Calculated properties

compound, symmetry, theory, calculated band gap [eV], experiment
Ni2TlS3, P-3m1, HSE06, 0.78, -
Be4ZnSeS4, Imm2, HSE06, 2.94, -
magnesium tungstate (MgWO4), P2/c, r2SCAN+rVV10, 3.35, "optical gap = 4.17 eV (at an unstated temperature, by ultraviolet–visible spectroscopy, on a sample made by solid-state reaction)"
Li2BH4Br, Pna21, HSE06, 7.27, -
thortveitite-type Sc2Ge2O7, C2/m, HSE06, 6.37, -
RbHTeO3, Pc, GW (G0W0@r2SCAN), 5.48, -
Na2GeAs2, Ibam, HSE06, 1.03, -
KOH, Cmc21, GW (G0W0@r2SCAN), 7.27, -